DFT results

crystal, symmetry, functional, calculated electronic band gap [eV], experimental value
O3 Pd1 Se1, "P21/m, monoclinic", r2SCAN+rVV10, 1.38, "O3 Pd1 Se1 (P21/m): optical gap 2.71 eV (nanostructure, 2 layers, UV-vis absorption)"
BaZn2P2, P-3m1, hybrid DFT (HSE06), 1.21, -
Al1 F1 Li2 O2, "P-3m1, trigonal", hybrid DFT (HSE06), 8.74, -
Mo1 O4 Tl2, "C2, monoclinic", DFT (r2SCAN), 3.51, -